{"compound": "ZrAsBr", "system": "two-dimensional structure, +2% biaxial strain in its plane", "method": "GGA-PBEsol", "remark": "without LO-TO splitting", "highest optical phonon frequency at Γ [1/cm]": 256}
{"compound": "cristobalite-type boron phosphate", "system": "+1.6% biaxial strain in the (001) plane", "method": "GGA-PBEsol", "remark": "without LO-TO splitting", "highest optical phonon frequency at Γ [1/cm]": 1104}
{"compound": "PbSi4C5", "space_group": "I-4", "method": "GGA-PBEsol", "remark": "without LO-TO splitting", "highest optical phonon frequency at Γ [1/cm]": 808}
{"compound": "ordered HfSi0.5Ge0.5", "space_group": "Pmmm", "system": "on the lattice of Ti2SiGe", "method": "DFT-LDA", "remark": "without LO-TO splitting", "highest optical phonon frequency at Γ [1/cm]": 404}
{"compound": "CdI2-type tin(IV) selenide", "method": "rev-vdW-DF2", "remark": "without LO-TO splitting", "highest optical phonon frequency at Γ [1/cm]": 234}
{"compound": "In2TeSe", "system": "sheet, -1% biaxial strain in its plane", "method": "GGA-PBE", "remark": "without LO-TO splitting", "highest optical phonon frequency at Γ [1/cm]": 206}
{"compound": "thortveitite-type magnesium pyroarsenate", "system": "-1.6% uniaxial strain along [100]", "method": "GGA-PBEsol", "remark": "without LO-TO splitting", "highest optical phonon frequency at Γ [1/cm]": 978, "observed": "unstrained Mg2As2O7 (C2/m): highest zone-centre phonon 1006 cm⁻¹ (powder, highest infrared absorption maximum)"}
{"compound": "CaF2-type Ga2Pt", "method": "PET-OMAD-S (machine-learned potential)", "remark": "without LO-TO splitting", "highest optical phonon frequency at Γ [1/cm]": 171}
{"compound": "ordered Cd0.5Zn0.5S0.5Se0.5", "space_group": "P3m1", "system": "+2.4% uniaxial strain along [0001]", "method": "Stillinger-Weber (force field)", "remark": "without LO-TO splitting", "highest optical phonon frequency at Γ [1/cm]": 422}
{"compound": "CuRb5Se3", "space_group": "P-62m", "system": "+1% biaxial strain in the (11-20) plane", "method": "PET-OMat-S (machine-learned potential)", "remark": "without LO-TO splitting", "highest optical phonon frequency at Γ [1/cm]": 160}
{"compound": "Ti4InAlO2", "space_group": "P-6m2", "method": "MACE-MPA-0 (machine-learned potential)", "remark": "without LO-TO splitting", "highest optical phonon frequency at Γ [1/cm]": 378}
{"compound": "WSSe", "space_group": "P-6m2", "method": "GFN1-xTB (tight binding)", "remark": "without LO-TO splitting", "highest optical phonon frequency at Γ [1/cm]": 444, "observed": "WSSe (P3m1): highest zone-centre phonon 422 cm⁻¹ (film, 1 layer, 10 K, Raman)"}
{"compound": "TiSiO4", "space_group": "Cmmm", "system": "-2.25% biaxial strain in the (010) plane, other dimensions held", "method": "GGA-PBEsol", "remark": "without LO-TO splitting", "highest optical phonon frequency at Γ [1/cm]": 901}
{"compound": "B2 ruthenium aluminide", "space_group": "Pm-3m", "system": "+1% biaxial strain in the (111) plane, other dimensions held", "method": "PET-MAD-S 1.6 (machine-learned potential)", "remark": "without LO-TO splitting", "highest optical phonon frequency at Γ [1/cm]": 317}
{"compound": "zinc-blende cadmium telluride", "space_group": "F-43m", "system": "-3% biaxial strain in the (001) plane", "method": "Stillinger-Weber (force field)", "remark": "without LO-TO splitting", "highest optical phonon frequency at Γ [1/cm]": 210, "observed": "unstrained CdTe (F-43m): highest zone-centre phonon 141 cm⁻¹ (Raman scattering)"}
{"compound": "PbGe", "space_group": "F-43m", "system": "on the lattice of SnGe", "method": "PET-MAD-S 1.6 (machine-learned potential)", "remark": "without LO-TO splitting", "highest optical phonon frequency at Γ [1/cm]": 217}
{"compound": "ordered Mg0.75Zn0.25O", "space_group": "Pm-3m", "system": "+1.2% shear strain between [001] and [110]", "method": "GGA-PBE", "remark": "without LO-TO splitting", "highest optical phonon frequency at Γ [1/cm]": 506}
{"compound": "ordered Cd0.5Zn0.5O", "space_group": "P3m1", "system": "-2.4% biaxial strain in the (0001) plane", "method": "GGA-PBEsol", "remark": "without LO-TO splitting", "highest optical phonon frequency at Γ [1/cm]": 560}
{"compound": "zinc metastannate", "space_group": "R3c", "system": "+3% biaxial strain in the (0001) plane", "method": "GGA-PBE", "remark": "without LO-TO splitting", "highest optical phonon frequency at Γ [1/cm]": 603}
{"compound": "Mg2AsCl", "space_group": "R3m", "system": "on the lattice of Mg2PCl", "method": "MACE-MPA-0 (machine-learned potential)", "remark": "without LO-TO splitting", "highest optical phonon frequency at Γ [1/cm]": 374}
{"compound": "CoAl2", "space_group": "P-3m1", "method": "EAM (force field)", "remark": "without LO-TO splitting", "highest optical phonon frequency at Γ [1/cm]": 341}
{"compound": "ordered Sn0.5Ge0.5S", "space_group": "P4/mmm", "method": "PET-OMAD-S (machine-learned potential)", "remark": "without LO-TO splitting", "highest optical phonon frequency at Γ [1/cm]": 164}
{"compound": "arsenic selenide", "system": "two-dimensional structure, +1.6% uniaxial strain along a shortest lattice vector, other dimensions held", "method": "GGA-PBEsol", "remark": "without LO-TO splitting", "highest optical phonon frequency at Γ [1/cm]": 289}
{"compound": "iridium dioxide", "space_group": "Pa-3", "system": "+2% biaxial strain in the (111) plane", "method": "GGA-PBEsol", "remark": "without LO-TO splitting", "highest optical phonon frequency at Γ [1/cm]": 684, "observed": "unstrained IrO2 (rutile, P42/mnm): highest zone-centre phonon 752 cm⁻¹ (A1g, highest of Raman-active modes only, Raman scattering)"}